First-principles data

When Pb3SnS4 in Pmn21 is calculated with MACE-MPA-0 (machine-learned potential), the enthalpy of formation is -0.51 eV/atom.
We ran rev-vdW-DF2 on Y2Pd5Si2 in P4/mmm and found that its density of states N(E) averaged over approximately EF ± 0.2 eV is 0.334 states/eV per atom.
When the V-Al compound V₈Al in Immm is calculated with PBEsol (remark: doubtful: it relaxed to a cell whose proportions differ from the given one's by over 8%), the V/N is 13.3 Å³ per atom.
We ran PBEsol on the zinc iron sulfide ZnFe₃S₄ in P4̄3m (remark: not the ground state; doubtful) and found that its enthalpy of formation is -0.22 eV/atom.
When MoTa₂Ge₂Si₄ in C2 (P = 12 GPa) is calculated with PBEsol+DMFT, the largest long-lived d-shell local moment in the paramagnetic state is 0.045 μ_B, the largest instantaneous d-shell moment m_inst is 1.705 μ_B and the quasiparticle mass enhancement factor m*/mb is 1.025.
We ran MACE-MPA-0 (machine-learned potential) on the strontium lead oxide SrPbO₂ in P3̄m1 and found that its V/N is 17.9 Å³ per atom.
We ran WC on the mercury lead telluride Hg₃PbTe₄ in P4̄3m and found that its effective mass of electrons is 0.19 m₀.
When the palladium molybdenum oxide PdMoO₄ in P2/c is calculated with r2SCAN, the optical reflectance for 589 nm light is 38.49 %, the real part of the complex refractive index at 589 nm is 2.611, the imaginary part of the refractive index at 589 nm is 1.985, the real part of the complex refractive index at 193 nm is 1.480 and the imaginary part of the refractive index at 193 nm is 1.202.
When HfMg₂GeO₆ in R3 (+3.6% axial strain in the [0001] direction) is calculated with PET-MAD-S 1.6+D3(BJ) (machine-learned potential), the strain energy per atom is 9.656 meV per atom and the σ (uniaxial, tension positive) is 8.069 GPa.
We ran r2SCAN on CsHTe in P21/m (at 0.5 GPa) and found that its theoretical direct band gap is 2.723 eV.
We ran HSE06 on the barium iron platinum nitride Ba₂FePtN in P4/mmm (P = 4 GPa) and found that its V/N is 22.7 Å³ per atom.
We ran PBEsol on MgY3Ga2 in P4/mmm and found that its V/N is 23.3 Å³ per atom.
We ran GW (G0W0 from HSE06) on the strontium tin titanium oxide SrSnTi₂O₆ in R3 (at the lattice parameters of SrSnHf₂O₆) and found that its theoretical electronic band gap is 3.56 eV.
We ran TASK on vacancy-ordered double perovskite Rb2SeBr6 in Fm-3m (at 4 GPa) and found that its hole eff. mass (directional harmonic avg.) is 1.332 m₀.
We ran r2SCAN on ordered TiSi₀.₅Ge₀.₅ in C2/m (+1% equibiaxial strain in (100), other strain components zero) and found that its density of states N(E) averaged over approximately EF ± 0.2 eV is 0.527 states/eV per atom.
Experimentally, unstrained CaWO4 (I41/a) has a volume of 13.03 Å³/atom (diffraction). We ran r2SCAN on the calcium tungsten oxide CaWO₄ in I4₁/a (-3% axial strain in the [001] direction) and found that its V/N is 12.9 Å³ per atom.
When C5H12Cl2N2Pd in P212121 (at 4.5 GPa) is calculated with rVV10 (remark: doubtful: two programs disagree under rVV10), the hole eff. mass (directional harmonic avg.) is 3.986 m₀.
We ran r2SCAN on Cu₂ScLaCa₂Se₆ in Pm and found that its V/N is 24.2 Å³ per atom.
We ran PET-OMat-S (machine-learned potential) on Ni₃IrGe₂Si₂ in Pm (remark: without LO-TO splitting) and found that its highest Γ-point phonon frequency is 384 cm-1.
When the copper fluoride CuF₃ in C2/m (shear strain of +3% between the [010] and [001] directions) is calculated with HSE06+D3(BJ) (remark: doubtful: the result may have an error that comes from the set-up or the analysis), the photon energy at which the absorption coefficient reaches 10 μm⁻¹ is 4.032 eV, the optical reflectance for 589 nm light is 8.699 %, the real part of the complex refractive index at 589 nm is 1.837, the real part of the complex refractive index at 193 nm is 0.673 and the imaginary part of the refractive index at 193 nm is 0.946.
We ran MACE-MPA-0 (machine-learned potential) on TiFeLaBaO₆ in I4̄ (remark: not the ground state; without LO-TO splitting) and found that its highest Γ-point phonon frequency is 688 cm-1.
We ran HSE06 on CrLaCl₂F₄ in I4/mmm (opposite spins on successive (110) layers) (remark: doubtful: it includes the strain energy of another functional's geometry) and found that its total energy with respect to the ferromagnetically initialized calculation is -1.84 meV per Cr atom.
When α-quartz SiO₂ (shear strain of +3.6% between the [112̄0] and [0001] directions) is calculated with MACE-MPA-0 (machine-learned potential), the strain energy per atom is 2.829 meV per atom and the shear stress is 1.870 GPa.
When Pt₃SeS₃Te₂ in P3m1 is calculated with LDA, the density of states N(E) averaged over approximately EF ± 0.2 eV is 0.310 states/eV per atom.
When the Nb-Ni compound Nb₅Ni in Cmmm (-2% axial strain in the [001] direction) is calculated with r2SCAN, the density of states N(E) averaged over approximately EF ± 0.2 eV is 0.961 states/eV per atom, the strain energy per atom is 4.020 meV per atom and the σ (uniaxial, tension positive) is -3.613 GPa.
We ran PET-OMat-S (machine-learned potential) on the Nb-Au-Zn compound NbAu₃Zn₂ in P4/mmm and found that its incompressibility is 127 GPa.
We ran BLYP on the yttrium germanide YGe₂ in P6/mmm and found that its density of states N(E) averaged over approximately EF ± 0.2 eV is 0.509 states/eV per atom and its ⟨vF⟩ is 6.264 10⁵ m/s.
When the Fe-Co-Ni compound FeCoNi₃ in Imm2 is calculated with HSE06, the total magnetic moment per atom is 1.44 μB/atom.
We ran HSE06 on rock-salt NbC in Fm3̄m (-1.6% (110) biaxial strain) and found that its density of states N(E) averaged over approximately EF ± 0.2 eV is 0.286 states/eV per atom and its ⟨vF⟩ is 10.24 10⁵ m/s.
We ran PBEsol+DMFT on PdGeF₆ in R3̄m and found that its theoretical electronic band gap is 1.65 eV.
When Zn₄TeSSe₂ in Cm is calculated with PBEsol, the V/N is 22.8 Å³ per atom.
When InAlPSb in P3m1 is calculated with PBEsol+D3, the G_Hill is 28.70 GPa, the Hill-averaged Young's modulus is 74.43 GPa, the C11 is 103.4 GPa, the C12 is 43.69 GPa, the C13 is 31.55 GPa and the C33 is 129.9 GPa.